r2SCAN meta-GGA gives HfTi5N4 in C2/m, monoclinic a magnetic moment per atom of 0.0 μB per atom. r2SCAN meta-GGA gives Ca4SiO2 in Cmmm, orthorhombic an E_f of -1.8 eV atom⁻¹. r2SCAN+rVV10 predicts that YBiCoS5 in Cmme (remark: the magnetic order is undecided) has a magnetic moment per atom of 0.0 μB per atom. r2SCAN meta-GGA gives Y3Cu4 in R-3, rhombohedral an average volume per atom of 20 A^3/atom. r2SCAN meta-GGA predicts that Cs3MgInSn3 in P2_1/m, monoclinic has an E_f of -0.3 eV atom⁻¹. r2SCAN+U gives SrCr2O4 in Pmmn, orthorhombic a maximum magnetic moment on an individual atom of 2.41 Bohr magnetons, a magnetisation μ_0M of 0.00 T and a ferromagnetic stabilization energy relative to the lowest competing magnetic order of -29 meV per magnetic atom. Measurements on BiNiO3 (P-1) find a band gap of 1.1 eV (triclinic distorted perovskite, powder, soft X-ray emission and absorption). r2SCANh predicts that triclinic perovskite BiNiO3 has a band gap calculated with the r2SCANh hybrid functional of 1.36 eV and a ΔE_g (smallest vertical gap minus band gap, r²SCANh) of 0.27 eV. PBEsol+DMFT at 600 K with a fixed double counting gives Fe5Si3 in P4/mmm (double counting: fixed, bands: pbesol, kelvin: 600) a magnetic-ion share of the DMFT DOS at the gap edge where that share is smaller (0 if gapless or if a wide band sets the gap) of 0.00 %. r2SCAN+rVV10 predicts that CaMgTe2 in R-3m, rhombohedral has an E_f of -1.4 eV atom⁻¹. r2SCAN+DMFT at 600 K gives GdCu2O4 in C2/c, monoclinic a magnetic-ion share of the DMFT DOS at the gap edge where that share is smaller (0 if gapless or if a wide band sets the gap) of 7 %. HSE06 hybrid DFT predicts that CsLiFeCrV2O9 in P21/m has a calculated E_g (direct) of 3.30 eV. r2SCAN meta-GGA gives AlIrO3 in R3m, rhombohedral a magnetic moment per atom of 0.0 μB per atom. r2SCAN meta-GGA predicts that WFeSi in Ama2, orthorhombic has a ρ of 12.11 g/cm3, an E_compound − E_competing phases of -61 meV/atom, a cohesive energy of the solid of 6.03 eV atom⁻¹ and a N(E_F) of 0.48 per eV per atom. r2SCAN+rVV10 gives Zr3O5(O2) in Immm an average volume per atom of 11 A^3/atom. r2SCAN+U predicts that FeInMoO6 in P2_1, monoclinic has an average volume per atom of 13 A^3/atom. r2SCAN meta-GGA predicts that CaMgMnP2 in P3m1, trigonal has an energy gain ΔE of the spin-spiral (SS) state vs. the lowest collinear state of 12.1 meV per magnetic atom, a spin rotation per unit length along the spiral propagation direction of 578 ° per nm, a pitch length of the magnetic spiral of 6 angstrom and an angle away from parallel or antiparallel alignment for the spiral's nearest rotating spins of 60 degrees. r2SCAN+U gives Ba2CoO4 in P2_1/c, monoclinic a G of 31 GPa and an E-modulus of 81 GPa. r2SCAN+rVV10 gives Li12Mo6O23(O2) in P1, triclinic (spin polarization neglected) a calculated VBM–CBM gap of 3.8 eV. r2SCAN meta-GGA gives HfWN3 in Pnma, orthorhombic an E_f of -1.1 eV atom⁻¹. r2SCAN+rVV10 predicts that InGaSe in P2_1/m, monoclinic has an average volume per atom of 25 A^3/atom. DFT (PBEsol) gives the (111) surface of Co6PdPt in Fm-3m, cubic a surface energy of 2.2 J/m2. r2SCAN+rVV10 gives Y2Co2Se5 in Cm, monoclinic a maximum magnetic moment on an individual atom of 2.33 Bohr magnetons, a magnetisation μ_0M of 0.00 T and a ferromagnetic stabilization energy relative to the lowest competing magnetic order of -151 meV per magnetic atom. r2SCAN+U gives orthorhombic CsFeO2 a ρ of 4.95 g/cm3 and an E_compound − E_competing phases of -108 meV/atom. r2SCAN+rVV10 gives V2Se9 in C2/c, monoclinic a magnetic moment per atom of 0.0 μB per atom.